First-principles data

1. V3FeGaSe8 (R3m), neutral Se vacancy (Vac_Se) (next to 1 Fe, 1 Ga and 2 V), 26-atom cell, from the pure elements: DFT-r2SCAN E_form 1.80 eV
2. ScAu2AgGa2 (P-3m1), (11-20)-oriented surface, 6.7 Å film: DFT-HSE06 (remark: doubtful: it includes the strain energy of another functional's geometry) surface energy per unit area 1.13 J/m^2
3. Zr3ZnN (Cmcm), (1 1 0)-oriented surface, 9.5 Å film: DFT-HSE06 calculated E_gap 0.00 eV
4. Mg4ZnGa (P4/mmm): rMS-RPBEl (remark: doubtful: it includes the strain energy of another functional's geometry) formation energy per atom -0.07 eV per atom
5. CaGa2Al (Pnma): HISS N(E) within ~0.4 eV of EF 0.244 states/eV per atom
6. VAu (P2_1/m), (0 1 0)-oriented surface, 4.1 Å film: r²SCAN+SOC N(E) within ~0.2 eV of EF 0.510 states/eV per atom
7. Pb3CdSeTe3 (Amm2), (0 1 0)-oriented surface, 22.0 Å film: HISS (remark: doubtful: the cell's symmetry or starting geometry may have kept it from a lower structure) conduction band minimum below the vacuum level 4.21 eV
8. Zn2HfO4 (Imma), Sb substituting for Zn (4-fold site), 1 in 8: DFT-HSE06 calculated widest gap in the density of states around EF 1.347 eV, calculated HOMO-LUMO gap 0.995 eV, M_tot per cell 1 μB, maximum local spin moment 0.514 μB
9. α-SrCN2 (Pnma), Se on the N site (Se_N) (site 1 of 2), 1 in 16: DFT-r2SCAN M_tot per cell 1 μB, maximum local spin moment 0.146 μB
10. TaPt (P4/mmm), (1 0 1)-oriented surface, 9.2 Å film: HSE12s calculated E_gap 0.00 eV [experiment: bulk TaPt (phase not stated): band gap = 0 eV (a metal, no gap)]
11. GaAlS2Se (Cm), neutral Al vacancy (V_Al), 30-atom cell: r²SCAN+D3(BJ)-ATM maximum local spin moment 0.142 μB
12. H2InPO5 (P-1): DFT-HSE06 lattice parameter a 5.505 angstrom, lattice constant b 5.522 angstrom, lattice constant c 6.606 angstrom [experiment: a = 5.434, c = 6.545 Å (single crystal, single-crystal X-ray diffraction, on the paper's own axes)]